First-principles data

Task: estimate the vdW-DF3-opt1 result for Re4S4TeSe3 (No. 160).
Answer: energy of formation -0.54 eV/atom

Q: What does r2SCAN+D3(BJ)-ATM give for Y2TeSeF2 (No. 12)?
A: The energy of formation is -3.02 eV/atom.

Q: What does DFT (PBEsol) give for Ba2LaTaS6 (No. 148)?
A: The energy of formation is -1.76 eV/atom.

Task: estimate the DFT-LDA result for Ga4AlPAs4 (R3m).
Answer: energy of formation -0.38 eV/atom

Q: What does HSE06 hybrid DFT give for W2TiSe4Te2 (No. 156) (remark: doubtful: it includes the strain energy of another functional's geometry)?
A: The energy of formation is -0.57 eV/atom.

Task: estimate the MS-B86bl result for HfNbSn2S4Se4 (P-1) (remark: doubtful: it includes the strain energy of another functional's geometry).
Answer: energy of formation -0.64 eV/atom

Q: What does r2SCAN meta-GGA give for Al2B4N3P3 (No. 21)?
A: The energy of formation is -0.46 eV/atom.

Q: What does HSE06 hybrid DFT give for Rh2PdAl (No. 139) (remark: doubtful: it includes the strain energy of another functional's geometry)?
A: The energy of formation is -0.54 eV/atom.

Q: What does optB88-vdW give for HfPt4Se9Te (No. 156)?
A: The energy of formation is -0.52 eV/atom.

Q: What does MACE-MPA-0 (machine-learned potential) give for Ti3NbC2N2 (No. 65)?
A: The energy of formation is -1.25 eV/atom.

Q: What does DFT (PBEsol) give for RbCa3ZnPAs2 (Pmm2)?
A: The energy of formation is -0.72 eV/atom.

Task: estimate the PET-OMat-S (machine-learned potential) result for RbMgAgTe2 (No. 119).
Answer: energy of formation -0.78 eV/atom

Q: What does PET-OMAD-S (machine-learned potential) give for BaMgPd2Zn2 (No. 164)?
A: The energy of formation is -0.49 eV/atom.

Q: What does r2SCAN meta-GGA give for ZrMoSi6 (No. 123)?
A: The energy of formation is 0.12 eV/atom.

Task: estimate the r2SCAN meta-GGA result for MoAu3 (No. 59) (remark: doubtful).
Answer: energy of formation 0.32 eV/atom

Task: estimate the r2SCAN meta-GGA result for Mg4Sn3GeN8 (No. 1) (remark: doubtful: two programs disagree under PBEsol).
Answer: energy of formation -0.55 eV/atom

Q: What does DFT (PBEsol) give for La3AsS2 (No. 71)?
A: The energy of formation is -2.03 eV/atom.

Q: What does DFT-LDA give for Hf4PbGeAs6 (No. 121)?
A: The energy of formation is -0.64 eV/atom.

Q: What does DFT-LDA give for TiCrSe2 (No. 162) (remark: doubtful)?
A: The energy of formation is -0.66 eV/atom.

Q: What does DFT-LDA give for Ru5Ir (No. 189)?
A: The energy of formation is -0.04 eV/atom.

Task: estimate the DFT (PBEsol) result for Pt4Sb (No. 87).
Answer: energy of formation -0.08 eV/atom

Q: What does AM05 give for LaYPdZn (No. 216)?
A: The energy of formation is -0.47 eV/atom.

Q: What does DFT-LDA give for MgSnAs2 (Pna21)?
A: The energy of formation is -0.28 eV/atom.

Task: estimate the r2SCAN+rVV10 result for SnGeO3 (R-3).
Answer: energy of formation -1.72 eV/atom

Q: What does DFT (PBEsol) give for Pb2MgSnS4 (No. 10)?
A: The energy of formation is -0.72 eV/atom.

Q: What does PET-OMAD-S (machine-learned potential) give for MgCu2Te2 (R-3m)?
A: The energy of formation is -0.30 eV/atom.

When CsPbI3 (Pnma) is measured, the formation enthalpy is -538.9 kJ/mol (solution calorimetry in DMSO).
Q: What does DFT (PBEsol) give for yellow-phase CsPbI3?
A: The energy of formation is -1.21 eV/atom.

Task: estimate the HSE06 hybrid DFT result for Lu2Zr2Se7 (No. 227).
Answer: energy of formation -1.49 eV/atom

Q: What does DFT (PBEsol) give for IrCu3 (No. 47)?
A: The energy of formation is 0.14 eV/atom.

Q: What does DFT (PBEsol) give for KNaSe (No. 129)?
A: The energy of formation is -1.09 eV/atom.

Task: estimate the r2SCAN meta-GGA result for InGaBAlSb4 (Pm).
Answer: energy of formation 0.05 eV/atom

Q: What does DFT (PBEsol) give for NaAlTe2 (No. 115)?
A: The energy of formation is -0.57 eV/atom.